formula & space group & system & lab value & method & remark & highest zone-center phonon frequency [cm-1] \\
\hline
CdMg$_{4}$S$_{2}$Se$_{3}$ & #160 & - & - & MACE-MPA-0+D3(BJ) (machine-learned potential) & without LO-TO splitting & 385 \\
KSeO2Cl & P21/m & - & - & r2SCAN & without LO-TO splitting & 912 \\
YAlO$_{2}$S & #99 & on the lattice of BiAlO2S & - & HISS & without LO-TO splitting & 600 \\
Zr$_{6}$Zn$_{2}$P & #189 & - & - & PBEsol & without LO-TO splitting & 370 \\
KAg$_{3}$ZrSe$_{4}$ & #215 & +1.6% uniaxial strain along [110] & - & HISS & without LO-TO splitting & 289 \\
Nb$_{2}$PtAl$_{3}$ & #65 & -1% biaxial strain in the (001) plane & - & PBEsol & without LO-TO splitting & 352 \\
cadmium diarsenide (CdAs$_{2}$) & #98 & -1.6% uniaxial strain along [001] & - & PET-OMAD-S (machine-learned potential) & without LO-TO splitting & 249 \\
RaAl$_{2}$H$_{6}$ & #160 & - & - & r2SCAN & without LO-TO splitting & 1778 \\
Sn$_{3}$Pb$_{3}$Si$_{2}$ & #156 & -0.5% biaxial strain in the (0001) plane & - & r2SCAN & without LO-TO splitting & 408 \\
Ag$_{2}$Zn$_{2}$TeO$_{6}$ & #12 & at 16 GPa & - & MACE-MPA-0+D3(BJ) (machine-learned potential) & without LO-TO splitting & 657 \\
Ti$_{2}$Pt$_{2}$GePb & #160 & - & - & PET-OMAD-S (machine-learned potential) & without LO-TO splitting & 283 \\
GaSnSb & P-3m1 & +3% uniaxial strain along [1-100] & - & PBEsol & without LO-TO splitting & 236 \\
Pd2Tl3 & P-3m1 & -0.8% biaxial strain in the (10-10) plane & - & PET-OMat-S (machine-learned potential) & without LO-TO splitting & 140 \\
Ti$_{3}$Zn$_{2}$Ga & #123 & +1.5% biaxial strain in the (001) plane & - & PBEsol & without LO-TO splitting & 260 \\
YZrP$_{2}$ & #166 & - & - & optB88-vdW & without LO-TO splitting & 343 \\
ZrGaCd$_{2}$ & #139 & - & - & PET-OMAD-S (machine-learned potential) & without LO-TO splitting & 200 \\
Sc$_{5}$FeS$_{6}$ & #162 & - & - & PBEsol & not the ground state; without LO-TO splitting & 338 \\
chalcopyrite CuTlSe$_{2}$ & - & on the lattice of CuInSe2 & - & PBEsol & without LO-TO splitting & 226 \\
calcium oxide (CaO) & #63 & - & CaO (Fm-3m): highest zone-centre phonon 295 cm⁻¹ (infrared dielectric response) & PBEsol & without LO-TO splitting & 484 \\
HgSiF6 & R-3 & on the lattice of HgGeF6 & - & HSE06 & without LO-TO splitting & 685 \\
Nb$_{2}$Pd & #129 & - & - & PET-OMAD-S (machine-learned potential) & without LO-TO splitting & 224 \\
bridgmanite (MgSiO3) & Pnma & - & MgSiO3 (R-3): highest zone-centre phonon 802 cm⁻¹ (powder, 293 K, Raman spectroscopy) & PBEsol & without LO-TO splitting & 833 \\
ε-Ag3Sn & Pmmn & +1.5% uniaxial strain along [010] & - & PBEsol & without LO-TO splitting & 162 \\
SrAl$_{2}$C$_{2}$ & #164 & - & - & PBEsol & without LO-TO splitting & 558 \\